Calculated properties

We ran LDA on ordered Mg$_{0.5}$Zn$_{0.5}$O (P$\bar{3}$m1) (-1.2% uniaxial strain along [11-20]) and found that its calculated energy band gap is 1.82 eV. In experiments on Mg0.5Zn0.5O (alloy), the band gap is 4.5 eV (film). We ran PBE+U on a sheet of NiSnO$_2$Cl$_2$ (+0.75% uniaxial strain along a shortest lattice vector) and found that its maximum local spin moment is 1.733 Bohr magnetons. We ran r2SCAN on CdPt7 (Fm-3m) (remark: doubtful: it includes the strain energy of another functional's geometry) and found that its enthalpy of formation is -0.14 eV per atom. When a sheet of TaSnSe$_4$ (tantalum tin selenide) is calculated with PW91, the mean density of states in a window of roughly ±0.2 eV centred on E$_F$ is 0.269 states/eV per atom. We ran PET-OMAD-S (machine-learned potential) on YScGaN$_3$ (yttrium scandium gallium nitride) (Imm2) and found that its lowest q = 0 optical phonon frequency ν$_{opt}$ (minus sign if imaginary) is -161.5 cm⁻¹. We ran r2SCAN+D3(BJ) on W$_2$MoReS$_8$ (tungsten molybdenum rhenium sulfide) (P$\bar{6}$m2) and found that its lattice constant a is 3.180 Å, its c-axis lattice parameter is 24.54 Å, its D$_{calc}$ is 7.003 g cm⁻³, its mean NN distance is 2.400 Å, its min. W–1NN distance is 2.408 Å and its d$_{max}$ from W to its first coordination shell is 2.408 Å. We ran PBEsol on CdZn$_5$S$_6$ (cadmium zinc sulfide) (R3m) (+1% uniaxial strain along [0001]) and found that its volume per atom is 20.2 Å³/atom. When cubic diamond (C) is calculated with HSE06, the calculated smallest direct gap is 7.034 eV. Experiment gives it a smallest direct gap of 7.35 eV (diamond). When intermetallic W$_3$CrFe$_8$ (P3m1) is calculated with PBE (remark: doubtful), the D$_{calc}$ is 12.15 g cm⁻³, the mean NN distance is 2.425 Å, the lattice constant a is 4.637 Å, the c-axis lattice parameter is 7.709 Å and the avg. NN distance at the Cr site (16 neighbors) is 2.750 Å. We ran PBEsol on ordered BaZr$_{0.5}$Ti$_{0.5}$O$_3$ (Pmm2) (started as Pm) and found that its relative total energy (Pmm2 phase taken as zero) is 0.00 meV atom⁻¹. We ran PBEsol on Sn2Si2CGe3 (Amm2) and found that its d$_{max}$ from Sn to its first coordination shell is 2.529 Å. When intermetallic PdPtNi$_6$ (P4/mmm) is calculated with PET-OMat-S (machine-learned potential), the lowest q = 0 optical phonon frequency ν$_{opt}$ (minus sign if imaginary) is 107.2 cm⁻¹. When intermetallic NbW$_2$ (I4/mmm) (-1.6% biaxial strain in the (001) plane) is calculated with PBE, the mean density of states in a window of roughly ±0.2 eV centred on E$_F$ is 0.419 states/eV per atom, the strain energy is 13.30 meV atom⁻¹ and the ⟨σ$_∥$⟩ (tension positive) is -7.974 GPa. When intermetallic Ti$_3$Mo$_3$Co$_7$ (R3m) is calculated with r2SCAN, the enthalpy of formation is -0.10 eV per atom. We ran non-SCC DFTB (tight binding) on SiO$_2$ (Imma) (-0.8% biaxial strain in the (100) plane) and found that its strain energy is 1.300 meV atom⁻¹ and its ⟨σ$_∥$⟩ (tension positive) is -1.430 GPa. When ordered Hg$_{0.5}$Zn$_{0.5}$Se$_{0.5}$Te$_{0.5}$ (P3m1) is calculated with MACE-MPA-0 (machine-learned potential), the lowest q = 0 optical phonon frequency ν$_{opt}$ (minus sign if imaginary) is 34.37 cm⁻¹. When B2 NiAl (Pm$\bar{3}$m) is calculated with RPBE, the volume per atom is 12.4 Å³/atom. Experimentally, it has a volume of 11.96 Å³/atom (diffraction). We ran PBE on AuAlO$_2$ (gold aluminum oxide) (R$\bar{3}$m) (remark: doubtful) and found that its mean density of states in a window of roughly ±0.2 eV centred on E$_F$ is 0.040 states/eV per atom. When wurtzite MgTe is calculated with LDA, the volume per atom is 33.0 Å³/atom. Experiment gives it a volume of 33.00 Å³/atom (diffraction). When Ti$_2$CSi (Pmmn) is calculated with r2SCAN, the mean density of states in a window of roughly ±0.2 eV centred on E$_F$ is 0.343 states/eV per atom. When ordered GaP$_{0.5}$Sb$_{0.5}$ (R3m) is calculated with r2SCAN, the volume per atom is 24.4 Å³/atom. We ran GW (G0W0 from LDA) on zinc-blende CdSe (F-43m) and found that its calculated smallest direct gap is 1.018 eV. Measurements on it find a band gap of 1.7 eV (sphalerite, 300 K, direct). When Y2ScInN4 (R3m) (-1.5% biaxial strain in the (0001) plane) is calculated with PBE, the volume per atom is 13.2 Å³/atom. When tetragonal double perovskite Sr2CdWO6 is calculated with HSE06, the calculated energy band gap is 4.64 eV. When InAl2N3 (P3m1) (-4.5% biaxial strain in the (0001) plane, other dimensions held) is calculated with LDA, the calculated energy band gap is 1.20 eV. We ran PBEsol on ordered K$_{0.5}$Li$_{0.5}$BiO$_3$ (R3) and found that its volume per atom is 13.7 Å³/atom. We ran PBE on magnesite (MgCO$_3$) and found that its total (electronic + ionic) dielectric constant is 7.0. When it is measured, the static permittivity is 8.1 (291 K, at 0.2 MHz). We ran PBE on intermetallic Fe$_2$Pt$_3$Ni$_3$ (Cmmm) (at 20 GPa) and found that its lattice constant a is 7.401 Å, its lattice constant b is 7.428 Å, its c-axis lattice parameter is 3.533 Å, its D$_{calc}$ is 14.93 g cm⁻³, its mean NN distance is 2.528 Å and its min. Ni–1NN distance is 2.492 Å. When ScAl3N4 (C2/m) is calculated with PBEsol, the calculated energy band gap is 2.13 eV. When ScV$_2$N$_2$I (P$\bar{6}$m2) is calculated with PET-OMat-S (machine-learned potential), the arithmetic mean of the Voigt and Reuss shear moduli is 74.64 GPa, the VRH Young's modulus is 183.1 GPa, the c$_{11}$ is 230.2 GPa, the c$_{12}$ is 56.40 GPa, the c$_{13}$ is 43.14 GPa and the c$_{33}$ is 258.6 GPa. When MoSTe (R3m) (-0.8% biaxial strain in the (0001) plane) is calculated with r2SCAN+D3(BJ), the volume per atom is 21.0 Å³/atom. We ran PBE on Pd4Ni3 (R-3m) (spins ferromagnetic) and found that its calculated energy band gap is 0.00 eV.